Sr2HgOsO6 in Fm-3m | DFT (PBE) | calculated band gap 0.00 eV
ordered PbS0.75Se0.25, 2D form | HSE06 hybrid DFT | calculated band gap 1.42 eV
NaKClI in R3m, at 2 GPa | r2SCANh | calculated band gap 4.79 eV
3R-MoSe2 in R3m, No. 160 | PBE+D3(BJ) | calculated band gap 0.74 eV; vs experimental value: MoSe2 (3-layer polytype, R3m): optical gap = 1.4 eV (nanostructure, 2 layers, 4 K, photoluminescence)
orthorhombic Hf2ZrTaO8 in Pmm2, No. 25, +1% biaxial strain parallel to (001) | DFT (PBE) | calculated band gap 0.00 eV
InGaN2 in P63mc, at 6 GPa | vdW-DF2 | calculated band gap 0.46 eV; vs experimental value: In0.5Ga0.5N (alloy, wurtzite, P63mc): band gap = 1.75 eV (film, 295 K, optical absorption)
rhombohedral ZnTiCS in R3m, No. 160 | HSE06+D3(BJ)-ATM+SOC | calculated band gap 1.15 eV
trigonal SnGe7Si4 in P3m1, No. 156, +2% biaxial strain parallel to (0001) | GFN1-xTB (tight binding) | calculated band gap 0.00 eV
chalcopyrite-type NaPN2, -2.4% biaxial strain parallel to (001) | GLLB-SC | calculated band gap 7.78 eV
HfSiO4 in Cmmm, +1.5% shear strain between [010] and [100] | HSE06@PBE | calculated band gap 3.78 eV; vs experimental value: unstrained HfSiO4 (amorphous): band gap = 6.0 eV
orthorhombic WTe2 | HSEsol | calculated band gap 0.00 eV; vs experimental value: WTe2 (1T' monolayer, Pmn21): band gap = 0.06 eV (monolayer, film, doped, ARPES)
cubic ordered K1.5Li0.5O in Pn-3m, No. 224, under 4 GPa pressure | HSE06 hybrid DFT | calculated band gap 3.25 eV
w-BN in P6_3mc, No. 186, -1.2% biaxial strain parallel to (0001) | revPBE+D3 | calculated band gap 5.29 eV; vs experimental value: unstrained BN (hexagonal, P63/mmc): band gap = 5.8 eV (298 K)
tetragonal Fe4CoPt5 in P4/mmm, No. 123 | DFT (PBEsol) | calculated band gap 0.00 eV
trigonal B2NP in P3m1, No. 156 | r2SCAN meta-GGA | calculated band gap 0.66 eV
TiSnS4 in P-3m1, +1.6% biaxial strain in the (0001) plane | GW (G0W0@PBE) | calculated band gap 1.10 eV
hexagonal NiFe in P-6m2, No. 187, -0.8% uniaxial deformation along [1-100] | DFT (PBEsol) | calculated band gap 0.00 eV
trigonal ordered ZnSe0.5Te0.5 in P3m1, No. 156, +0.75% biaxial strain parallel to (11-20) | DFT (PBE) | calculated band gap 0.37 eV; vs experimental value: unstrained ZnSe0.5Te0.5 (alloy, F-43m): band gap = 2.12 eV
cubic Li3Bi in Fm-3m, No. 225, -0.75% uniaxial deformation along [111] | GW (G0W0@PBE) | calculated band gap 0.95 eV; vs experimental value: unstrained Li3Bi (Fm-3m): band gap = 0.7 eV (thermal gap)
hexagonal Ti2MoAlC2 in P6_3mc, No. 186 | DFT (PBE) | calculated band gap 0.00 eV
ZrPtS4 in P2/m, -2% biaxial strain in the (100) plane | GW (G0W0@PBE) | calculated band gap 1.13 eV
ilmenite NaBiO3, under 1.5 GPa pressure | DFT (PBEsol) | calculated band gap 1.14 eV; vs experimental value: NaBiO3 (R-3) at ambient pressure: band gap = 2.62 eV
Na3OI in Pm-3m | HSE06@PBE | calculated band gap 3.48 eV
trigonal ordered MoS1.5Te0.5 in P3m1, No. 156 | r2SCAN meta-GGA | calculated band gap 0.33 eV
GeBiSbTe4, sheet | DFT (PBE) | calculated band gap 0.33 eV
tetragonal BiYO2Te in I4mm, No. 107, under uniaxial strain of +2.4% in the [100] direction, other dimensions fixed | PBE+D3(BJ) | calculated band gap 0.66 eV
Sr-åkermanite (Sr2MgSi2O7) | LAK | calculated band gap 5.27 eV; vs experimental value: optical gap = 7.0 eV (roughly, between 10 K and room temperature, from the excitation spectra of Eu²⁺)
rhombohedral GaAlAsSb in R3m, No. 160, with the lattice vectors of GaAlPSb | HSE06@PBE | calculated band gap 1.03 eV
orthorhombic NbW5IrPt in Pmm2, No. 25 | r2SCAN meta-GGA | calculated band gap 0.00 eV
GeSi2N4 in Pm, -2.4% biaxial strain in the (100) plane | HSE06@PBE | calculated band gap 5.60 eV
orthorhombic Al6PAs3Sb2 in Pmm2, No. 25, +2.4% uniaxial deformation along [010] | HSE06@PBE | calculated band gap 1.30 eV
Cs2SnCdI6 in P4/m, +1.5% biaxial strain in the (100) plane | AM05 | calculated band gap 0.78 eV